Computed values

According to GGA-PBEsol, AuSb2 [Fm-3m] has an average band velocity magnitude at EF of 11.40 10⁵ m/s, an elastic stiffness coefficient c11 of 96.97 GPa, an elastic stiffness coefficient c12 of 77.12 GPa and an elastic stiffness coefficient c44 of -5.59 GPa.
At the MACE-MPA-0 (machine-learned potential) level, WC-type HfS shows a polycrystalline shear modulus in the Voigt-Reuss-Hill approximation of 97.42 GPa, an isotropic Young's modulus in the Voigt–Reuss–Hill (VRH) scheme of 243.9 GPa, an elastic stiffness coefficient c11 of 281.1 GPa, an elastic stiffness coefficient c12 of 87.67 GPa, an elastic stiffness coefficient c13 of 111.9 GPa and an elastic stiffness coefficient c33 of 290.4 GPa.
At the GGA-PBEsol level, HInO2 [Pmn21] ((001) biaxial strain, ε = -3.6%) (remark: doubtful) shows a mh* (harmonic average over directions) of 1.471 m₀.
According to GGA-PBE, a two-dimensional crystal of Ge2SbScSe5 (in-plane strain: +2%, biaxial) has a computed VBM–CBM gap of 0.69 eV.
According to GGA-PBE, Ge3N2P2 [Pm] ((001) biaxial strain, ε = +2%) has an atomic volume of 16.8 A^3/atom.
At the HSE06 level, ordered Ge0.25Si0.75 [P3m1] (under 2 GPa) shows a computed VBM–CBM gap of 0.89 eV.
According to PET-OMAD-S (machine-learned potential), Ta2NbC3 [Immm] has a bulk modulus B of 297 GPa.
At the LDA level, CaSnO3 [R3m] (under 8 GPa) shows an atomic volume of 12.3 A^3/atom. In experiments on CaSnO3 (Pm-3m) at ambient pressure, the volume is 10.97 Å³/atom (diffraction).
At the PBE+D3 level, ordered Hg0.8Zn0.2Te [I-4m2] shows a computed VBM–CBM gap of 0.00 eV.
At the PBE+D3(BJ) level, NbWSe3Te [P3m1] ((0001) biaxial strain, ε = +3%) shows an atomic volume of 22.5 A^3/atom.
According to GGA-PBEsol, ideal beta-cristobalite SiO2 (biaxially strained by +1% in the (111) plane, cell otherwise fixed) has an average nearest-neighbor distance ⟨dNN⟩ of 1.618 Å, a minimum first-shell distance around Si of 1.616 Å and a maximum distance from Si to its first-shell neighbors of 1.621 Å.
At the GGA-PBE level, NbW3S8 [Pmm2] (-1.2% uniaxial strain parallel to [001]) shows a DOS near EF (about ±0.4 eV) of 0.229 states/eV per atom.
At the PET-OMat-S+D3(BJ) (machine-learned potential) level, ordered WSe1.75Te0.25 [Cm] shows a lowest q = 0 optical phonon frequency ν_opt (minus sign if imaginary) of 21.09 cm^-1.
At the LDA level, ZrW2TiSi4 [Pmm2] shows a DOS near EF (about ±0.2 eV) of 0.457 states/eV per atom.
At the PBE+D3(BJ) level, ordered GaTe0.25Se0.75 [P-3m1] (ordered, space group P-3m1, 0% unlike pairs) shows an E − E(P3m1 ordering) of -0.258 meV per atom.
At the r2SCAN+D3(BJ) level, ordered InSe0.5S0.5 [P-6m2] shows an electron effective mass m* of 0.13 m₀.
At the PET-MAD-S 1.6 (machine-learned potential) level, spinel Na2MoO4 ((111) biaxial strain, ε = +1.5%) shows an atomic volume of 13.5 A^3/atom. As measured, unstrained Na2MoO4 (Fd-3m) has a volume of 13.50 Å³/atom (298 K, diffraction).
At the GGA-PBEsol level, InGaGe [P63/mmc] shows a formation energy of 0.14 eV atom⁻¹.
According to PET-OMAD-S (machine-learned potential), SiSn [P-3m1] has an atomic volume of 26.5 A^3/atom.
At the GGA-PBE level, tetragonal BaTiO3 [P4mm] shows a lowest q = 0 optical phonon frequency ν_opt (minus sign if imaginary) of -132.8 cm^-1.
According to WC, a two-dimensional crystal of TiPtS2Se2 (remark: doubtful) has an electron affinity (EA) of 4.78 eV.
At the GGA-PBE level, Co2AgAl2 [I4/mmm] shows a spin polarisation near the Fermi level of -51.29 % and a maximum spin magnetic moment on a single atom of 1.185 μB.
At the PET-OMat-S (machine-learned potential) level, Ba2TiRuO6 [P4/mmm] (+0.5% biaxial strain in the (100) plane) shows an atomic volume of 13.2 A^3/atom.
At the HSE06@PBE level, a two-dimensional crystal of WSSe (in-plane strain: +0.5%, biaxial) shows a computed VBM–CBM gap of 2.22 eV.
At the GGA-PBEsol level, Ru2Pb3 [P-4c2] shows a computed lowest direct band-gap energy E_dir of 0.206 eV.
At the GGA-PBEsol level, Cd2SSe [P3m1] (+0.5% uniaxial strain along [11-20]) shows a computed VBM–CBM gap of 0.62 eV.
According to LDA+SOC, Ba2SbI [P4/mmm] ((001) biaxial strain, ε = +1.6%) (remark: doubtful) has a DOS near EF (about ±0.2 eV) of 0.170 states/eV per atom.
At the PBE0@PBE level, HfSiO4 [F-43m] shows a computed VBM–CBM gap of 7.15 eV. In the lab, HfSiO4 (amorphous) shows a band gap of 6.0 eV.
According to revPBE+D3, RbKBrI [P4/mmm] (+1.2% biaxial strain in the (001) plane) has a mh* (harmonic average over directions) of 1.555 m₀, a ΔE vs. the undeformed cell of 0.881 meV per atom and an average in-plane stress (tensile positive) of 0.312 GPa.
At the GGA-PBE level, Mn2CoGaN [P4/mmm] (+6.75% shear deformation between [100] and [001]) shows a computed VBM–CBM gap of 0.00 eV.
According to rSCAN, ordered Si0.5Ge0.5 [P3m1] (+1.5% shear deformation between [1-100] and [0001]) has an electron effective mass m* of 0.24 m₀.
At the vdW-DF-cx level, In5AlN6 [P31m] shows a computed lowest direct band-gap energy E_dir of 0.238 eV.